When trigonal O2 Ti1 in P3<sub>1</sub>21, No. 152 (+2% biaxial strain in the (0001) plane) is calculated with GFN1-xTB (tight binding), the calculated energy gap is 3.1 eV. Experiment gives unstrained O2 Ti1 (phase not stated) a band gap of 3.05 eV (at T above 800 K).
When orthorhombic As1 Bi1 O4 in Cmcm, No. 63 is calculated with r2SCAN+rVV10, the calculated energy gap is 2.2 eV.
When triclinic K2 Li8 Nb1 O10 Ta1 in P1, No. 1 is calculated with r²SCAN, the calculated energy gap is 4.6 eV.
When hexagonal C2 Sc1 Zn3 in P6/mmm, No. 191 (on the lattice of LaZn3C2) is calculated with PBEsol, the calculated energy gap is 0.0 eV.
We ran revPBE+D3(BJ) on hexagonal Bi1 Cl1 Te1 in P6<sub>3</sub>mc, No. 186 and found that its calculated energy gap is 1.2 eV. Measurements on it find a band gap of 0.77 eV (an absorption edge that doping may raise slightly, at 5 K, by infrared transmission, on thin flakes).
We ran PBEsol on monoclinic Ge2 O6 Sn1 in C2/c, No. 15 and found that its calculated energy gap is 2.2 eV.
When rhombohedral Al1 Bi2 Fe1 O6 in R3, No. 146 is calculated with PBE+U (remark: not the ground state), the calculated energy gap is 2.1 eV.
When Hf3ZrO8 in P-1 is calculated with PW91, the calculated energy gap is 4.4 eV.